Q: What does DFT-PBE give for CoB (cobalt monoboride) in Pnma (-1% [100] uniaxial strain) (remark: doubtful)?
A: The electronic density of states near the Fermi level (within about 0.2 eV) is 0.149 states/eV per atom.

Experiment gives unstrained Sb (R-3m) a volume of 29.96 Å³/atom (4 K, diffraction).
Q: What does PET-OMAD-S (machine-learned potential) give for rhombohedral Sb in R-3m (-1% biaxial strain in the (0001) plane)?
A: The volume is 29 Å³/atom.

Task: estimate the DFT-HSE06 result for YAl2InN4 in P2/m (constrained to the YSc2InN4 lattice).
Answer: theoretical electronic band gap 1.6 eV

As measured, Ta2O5 (Pmmm) has a volume of 12.73 Å³/atom (diffraction).
Task: estimate the SevenNet-l3i5 (machine-learned potential) result for Ta2O5 (ditantalum pentoxide) in Pmm2 (remark: doubtful).
Answer: volume 13 Å³/atom

Q: What does MACE-MPA-0 (machine-learned potential) give for ordered Sn0.5Si0.5O2 in C2 (+1.5% [010] uniaxial strain)?
A: The volume is 19 Å³/atom.

Q: What does DFT-PBE give for TaMo5 in Cmmm?
A: The maximum distance from Mo to its first-shell neighbors is 3.210 Å.

Q: What does DFT-r2SCAN give for C14 YOs2 (under biaxial strain of -4.5% in the (0001) plane, other dimensions fixed)?
A: The electronic density of states near the Fermi level (within about 0.4 eV) is 0.666 states/eV per atom and the direction-averaged in-plane stress σip (positive for tension) is -31.23 GPa.

Task: estimate the AM05 result for Na2PF in P3 (+0.75% [0001] uniaxial strain).
Answer: electronic density of states near the Fermi level (within about 0.4 eV) 0.390 states/eV per atom

Q: What does DFT-PBEsol give for MoTi2Al6 in C222?
A: The E_f is -0.2 eV/atom.

Q: What does DFT-HSE06 give for Cs2Ag2Br3Cl3 in Fmm2?
A: The theoretical electronic band gap is 0.0 eV.

Task: estimate the r2SCAN+D3(BJ)-ATM result for ordered Sc0.875In0.125N in C2/m ((010) plane strained biaxially by +0.5%).
Answer: mh* (harmonic average over directions) 0.414 m_e, strain energy 0.857 meV/atom and direction-averaged in-plane stress σip (positive for tension) 2.384 GPa

Q: What does DFT-PBE give for La6Ni6As17 in I-43m?
A: The magnetic moment is 0.0 μB/atom.

Task: estimate the DFT-PBE result for WRuN2 in Cc.
Answer: electronic density of states near the Fermi level (within about 0.4 eV) 0.421 states/eV per atom

Q: What does PBE+D3(BJ) give for AlB3N3P in Pmm2 (pressure: 3 GPa)?
A: The theoretical direct gap Eg,dir is 1.280 eV.

Q: What does SCAN give for MgSnO2 in P4mm?
A: The theoretical electronic band gap is 2.1 eV.

As measured, Mg3Sb2 (P-3m1) has a formation enthalpy of -68.1 kcal/mol.
Q: What does SevenNet-0 (machine-learned potential) give for Mg3Sb2 in P-3m1?
A: The E_f is -0.3 eV/atom.

Q: What does DFT (LDA) give for SrAlS2F in P4/mmm?
A: The elastic stiffness coefficient c44 is 58.38 GPa.

Measurements on unstrained MgTe (β, wurtzite, P63mc) find a band gap of 3.49 eV (direct).
Q: What does HSE06@PBE give for wurtzite magnesium telluride (+2.4% [0001] uniaxial strain)?
A: The theoretical electronic band gap is 3.0 eV.

Task: estimate the DFT-PBE result for a freestanding sheet of Cd2SnBr6 (constrained to the Mg2SnBr6 lattice).
Answer: IP 6.3 eV

Q: What does MACE-MPA-0 (machine-learned potential) give for NbTi3Si8 in Pmm2?
A: The volume is 14 Å³/atom.

Q: What does MACE-MPA-0 (machine-learned potential) give for BaCuTiO4 in I4mm (pressure: 2 GPa)?
A: The volume is 13 Å³/atom.

Q: What does PBE+U give for Ag4CrF7 in F-43m?
A: The magnetic moment is 0.2 μB/atom.

Task: estimate the DFT-PBE result for La2Fe3Ge5 in Ibam.
Answer: magnetic moment 0.3 μB/atom

Q: What does MACE-MPA-0 (machine-learned potential) give for ordered Cd0.2Zn0.8O in Cm ((001) plane strained biaxially by -1.6%)?
A: The volume is 13 Å³/atom.

Q: What does DFT-r2SCAN give for Pd2As in Cmc2_1?
A: The electronic density of states near the Fermi level (within about 0.4 eV) is 0.354 states/eV per atom.

Q: What does DFT-PBEsol give for LiGaO2 (lithium metagallate) in P4_12_12 (remark: without LO-TO splitting)?
A: The ω_max(Γ) is 725 cm-1.

Task: estimate the DFT-PBE result for EuPd2Ge2 in P4/nmm ((110) plane strained biaxially by +1.5%).
Answer: volume 20 Å³/atom

Experimentally, MnB2 (P6/mmm) at ambient pressure has an ordered moment of 2.6 μB (for Mn, 77 K).
Task: estimate the DFT-r2SCAN result for MnB2 in P6/mmm (at 20 GPa).
Answer: electronic density of states near the Fermi level (within about 0.4 eV) 0.107 states/eV per atom and maximum site-projected spin moment 2.713 μB

Q: What does PBE+D3(BJ) give for SnSSe in P2/m (+2% [001] uniaxial strain) (remark: doubtful)?
A: The average electronic part of the relative permittivity is 10.50 and the polarization-averaged long-wavelength refractive index is 3.240.

Task: estimate the DFT-PBE result for ordered Ga0.25Sc0.75N in Cmmm.
Answer: volume 11 Å³/atom

Q: What does DFT-PBE give for In3Cl2I in P-6m2?
A: The mh* (harmonic average over directions) is 0.267 m_e.

Task: estimate the DFT-PBE result for Ba2SrSi6N2O12 in P3 (pressure: 3 GPa).
Answer: average electron effective mass 0.49 m_e